Calculated properties

1. NaCrO2 (sodium chromite) [C2/m, no. 12], (001)-plane biaxial strain: +3%, cell clamped out of plane: DFT (PBEsol) (remark: doubtful) CBM effective mass 1.41 m₀
2. Re (rhenium) [P63/mmc, no. 194], uniaxial [0001] strain of +2%: r2SCAN meta-GGA cell volume per atom 14.9 Å³/atom
3. Zr3NbO8 [Pmmm]: DFT (PBEsol) cell volume per atom 10.7 Å³/atom
4. Ba2O6TiZr [P4/mmm, no. 123], at p = 8 GPa: HSE06 hybrid DFT computed E_gap 3.79 eV [expt.: Ba2O6TiZr (alloy, Pm-3m) at ambient pressure: band gap = 3.3 eV (diffuse reflectance)]
5. As3Ga2In2P [R3m, no. 160]: MACE-MPA-0 (machine-learned potential) E_form -0.26 eV atom⁻¹
6. HfO6Pb2Ti [P4mm, no. 99]: DFT (PBE) cell volume per atom 13.8 Å³/atom
7. ordered Ge2.5Si0.5N4 [I-4, no. 82], ε_biax = +0.5% in the (001) plane: DFT (PBEsol) (remark: doubtful) hole effective mass (harmonic mean over directions) 1.425 m₀
8. O6Sr2TiZr [P4/mmm, no. 123], at p = 2 GPa: HSE03 computed direct gap Eg,dir 3.490 eV
9. AuSbSn2Te5 [P3m1, no. 156]: DFT (PBE) density of states N(E) averaged over approximately EF ± 0.2 eV 0.526 states/eV per atom
10. TiAl [P-6m2]: DFT (PBEsol) density of states N(E) averaged over approximately EF ± 0.2 eV 1.258 states/eV per atom, avg. Fermi velocity vF 2.985 10⁵ m/s
11. Ga2InN3 [P3m1, no. 156]: PET-MAD-S 1.6+D3(BJ) (machine-learned potential) cell volume per atom 12.6 Å³/atom
12. As4CdGa4S [R3m, no. 160]: SCAN computed E_gap 0.63 eV
13. Ni2In2Bi [P3m1]: PET-OMat-S (machine-learned potential) E_form -0.01 eV atom⁻¹
14. ordered Ta0.5Nb0.5O2 [Cmmm, no. 65]: DFT (PBEsol) cell volume per atom 11.7 Å³/atom
15. Sb (antimony), freestanding sheet, biaxially strained in plane by +2%: DFT (PBEsol) E(ε) − E(0) 8.358 meV per atom, mean in-plane 2D stress (positive = tensile) 1.248 N/m
16. ordered Mg0.8Cd0.2S [R3m, no. 160]: MACE-MPA-0 (machine-learned potential) bulk elastic modulus 55 GPa